Simulation summary

When MoSeTe (Cm, monoclinic) is calculated with rev-vdW-DF2, the hole mass (harmonic mean over directions) is 1.298 m_e.
We ran LDA on TiTaNb (P3m1) and found that its computed band gap is 0.0 eV.
When Cs2KRbMg2Cd2Sb4 (Fmm2) (+2.4% uniaxial strain along [100]) is calculated with r2SCAN, the hole mass (harmonic mean over directions) is 0.415 m_e, the energy relative to the unstrained cell is 2.638 meV/atom and the uniaxial stress, positive in tension is 0.975 GPa.
We ran LDA on Zr4Ru (R-3m, rhombohedral) and found that its reflectance at 589 nm is 58.85 %, its refractive index at 589 nm is 3.646, its extinction coefficient at 589 nm is 3.723, its refractive index at 193 nm is 0.887 and its extinction coefficient at 193 nm is 2.315.
When K2MgCoH6 (P-3m1) (at 5 GPa) is calculated with GAM, the volume is 12 Å³ per atom.
When hexagonal WC (P-6m2) (+1.2% uniaxial strain along [1-100]) is calculated with HSE06, the volume is 10 Å³ per atom. In the lab, unstrained WC (P-6m2) shows a volume of 10.38 Å³/atom (300 K, diffraction).
When CrWPt6 (P-6m2, hexagonal) is calculated with PBEsol, the bulk modulus is 283 GPa.
We ran HISS on Fe2NiSn (P4/mmm, tetragonal) (constrained to the Ir2NiSn lattice) and found that its net magnetic moment is 1.6 μB per atom.